- Mg2Ir3Zn3 [#38], (0 1 0) surface plane, 11.8 Å film: r2SCAN+SOC calculated band gap 0.00 eV
- Sc2Co3Ga [#194], (10-10) surface plane, 8.6 Å film: HSE06 calculated band gap 0.00 eV
- Ta6PdRhPt4 [I4/mmm]: HSE06 calculated band gap 0.00 eV
- Ga3AlP3As [#6]: evGW0@r2SCAN calculated band gap 2.20 eV
- BaMn2Ge2 [#139], (1 0 0) surface plane, 4.0 Å film: HSEsol calculated band gap 0.00 eV
- Ag2GaBO4 [#82], (1 0 0) surface plane, 7.3 Å film: r²SCAN calculated band gap 1.26 eV
- Sr6Sb3O2 [#139]: AM05 calculated band gap 0.00 eV
- Y2SnC [#194], (10-10) surface plane, 6.2 Å film: PBEsol calculated band gap 0.00 eV
- BaPtNiAl5 [#44], (0 1 0) surface plane, 14.4 Å film: PBEsol calculated band gap 0.00 eV
- Hg3SeTe2 [Imm2], (010) surface, 6.8 Å film: vdW-DF2 calculated band gap 0.52 eV
- HfCuGeSi [P4/nmm], (100) surface, 11.1 Å film: LDA calculated band gap 0.00 eV
- TaO2 [#14]: HSE06 calculated band gap 1.01 eV; vs measured: TaO2 (P42/mnm): band gap = 0.3 eV (film, spectroscopic ellipsometry)
- Nb4Te7S [P3m1]: rev-vdW-DF2 calculated band gap 0.00 eV
- K2IrO4 [#12]: HSE06 (remark: doubtful) calculated band gap 1.17 eV
- Ruddlesden–Popper NaLaTiO4, (1 0 0) surface plane, 3.7 Å film: HSE06 calculated band gap 5.15 eV
- Ba2SrSnTe4 [#38]: LDA calculated band gap 1.08 eV
- Au5Zn4Al [#123], (1 1 0) surface plane, 4.5 Å film: r²SCAN calculated band gap 0.00 eV
- Zn2TaN3 [Cmc21], (100) surface, 14.6 Å film: HISS calculated band gap 3.98 eV; vs measured: Zn2TaN3 (alloy, P63mc): band gap = 2.4 eV (film, UV-Vis absorption)
- CaMnFeSi2 [#119], (1 0 0) surface plane, 7.7 Å film: optB86b-vdW calculated band gap 0.00 eV
- In4P3Sb [#160]: HSE06 calculated band gap 0.00 eV
- hexagonal Ta2N [#162], (10-11) surface plane, 10.0 Å film: HSE06 calculated band gap 0.00 eV; vs measured: bulk Ta2N (hexagonal, P63/mmc): band gap = 0 eV (metallic, no gap)
- V3Cr [#123], (1 1 0) surface plane, 6.2 Å film: HSE06 calculated band gap 0.00 eV
- Au3Cu [#166], (10-10) surface plane, 8.2 Å film: HSEsol calculated band gap 0.00 eV; vs measured: bulk Au3Cu (ordered L1_2, Pm-3m): band gap = 0 eV (metallic, no gap)
- CdSnZn2Te4 [#82], (1 0 0) surface plane, 16.3 Å film: HISS+SOC calculated band gap 1.51 eV
- V4W [#166], (0001) surface plane, 13.0 Å film: mTASK calculated band gap 0.00 eV
- Nb2WSi2 [#127]: HISS+SOC calculated band gap 0.00 eV
- PbTi2O5 [#59]: r²SCAN calculated band gap 2.74 eV
- Hf2Co3Ge [#194], (10-10) surface plane, 8.6 Å film: HSE06 calculated band gap 0.00 eV
- In2Ga2AlN5 [#5], (1 0 0) surface plane, 3.7 Å film: MS1 calculated band gap 1.45 eV
- TiIr3 [#194], (10-10) surface plane, 9.5 Å film: PBEsol calculated band gap 0.00 eV
- MgAg3Zn3 [#176]: LDA calculated band gap 0.00 eV
- Li4BaBi2 [#166], (10-10) surface plane, 7.0 Å film: r2SCAN+D3(BJ) (remark: doubtful: the gap is so narrow that the bands may be crossed or inverted) calculated band gap 0.05 eV